Task: estimate the HSE06+D3 result for C6F4I2 (space group P2_1/c) (at 2 GPa).
Answer: lattice parameter a 7.769 Å, lattice parameter b 5.851 Å, length of lattice vector c 8.584 Å, calculated density 3.470 g/cm^3, mean NN distance 1.463 Å and shortest C nearest-neighbour distance 1.335 Å
In the lab, C6F4I2 (P21/c) shows a = 6.219, b = 11.617, c = 5.788 Å (180 K, X-ray diffraction, on the paper's own axes).

Task: estimate the DFT (PBEsol) result for FeIr2Zn (space group P4/mmm) (+3% biaxial strain in the (001) plane).
Answer: lattice parameter a 2.797 Å, length of lattice vector c 6.826 Å, calculated density 15.72 g/cm^3, mean NN distance 2.586 Å, shortest Zn nearest-neighbour distance 2.666 Å and longest Zn bond length in the first coordination shell 2.797 Å